DFT results

Crystal & Symmetry & Case & experiment & Method & Remark & Average volume per atom [Å³/atom] \\
\hline
orthorhombic Al₃As₂Sb & Imm2 & +0.8% axial strain in the [100] direction & - & PBEsol & - & 25.0 \\
trigonal ordered Cd₀.₅Hg₀.₅Te & P3m1 & - & - & PBE & - & 36.3 \\
monoclinic CaMnSSe & Cm & -1.6% axial strain in the [100] direction & - & PBEsol & - & 20.4 \\
trigonal MgCdNF & P3m1 & external pressure of 3 GPa & - & LDA & - & 14.5 \\
In3Sb2As & P3m1 & - & - & LDA & - & 31.4 \\
CaSO4 & F-43m & - & CaSO4 (Cmcm): volume 12.73 Å³/atom (diffraction) & PBE & - & 25.8 \\
CdZnSe2 & P-4m2 & - & - & LDA & - & 24.7 \\
hexagonal AlBNSb & P6̄m2 & - & - & PET-MAD-S 1.6+D3(BJ) (machine-learned potential) & - & 18.3 \\
trigonal VSi₃C₄ & P3m1 & - & - & PET-OMat-S (machine-learned potential) & - & 10.8 \\
orthorhombic ScSn₂TaO₆ & Pmm2 & - & - & SevenNet-l3i5 (machine-learned potential) & - & 14.2 \\
rutile HfO₂ & - & - & HfO2 (P21/c): volume 11.53 Å³/atom (diffraction) & LDA & - & 12.2 \\
CsCl-type SiRu & Pm-3m & - & - & PBEsol & - & 12.4 \\
MnZn3 & Pm-3m & - & volume 14.38 Å³/atom (diffraction) & PBEsol & not the ground state & 13.0 \\
orthorhombic ZrNiSi₂ & Pmn2₁ & - & - & PET-OMat-S (machine-learned potential) & - & 14.5 \\
SrAu2O4 & I41/a & - & volume 13.88 Å³/atom (diffraction) & PBEsol & - & 14.1 \\
orthorhombic AgInSTe & I2₁2₁2₁ & -0.75% axial strain in the [010] direction & - & PET-MAD-S 1.6 (machine-learned potential) & - & 28.8 \\
tetragonal VF₂ & P4₂/mnm & (001) biaxial strain, ε = +1% & unstrained VF2 (P42/mnm): volume 12.44 Å³/atom (diffraction) & PBE+U & - & 13.4 \\
ZnSnN2 & R3m & +1% biaxial strain in the (0001) plane & - & PET-OMAD-S (machine-learned potential) & - & 13.7 \\
orthorhombic PdRuSi & Amm2 & - & - & PBEsol & - & 13.7 \\
CoV2Se4 & C2/m & - & - & r2SCAN & - & 16.8 \\
zinc-blende Si₀.₅Ge₀.₅ & F4̄3m & - & - & GFN1-xTB (tight binding) & - & 23.1 \\
trigonal ordered Hg₀.₅Zn₀.₅S & P3m1 & - & - & PW91 & - & 23.1 \\
GaAlN2 & I41/amd & at 9 GPa & - & PBE & - & 8.8 \\
In2GeSiO7 & Cm & +1.2% biaxial strain in the (001) plane & - & PBE & - & 13.1 \\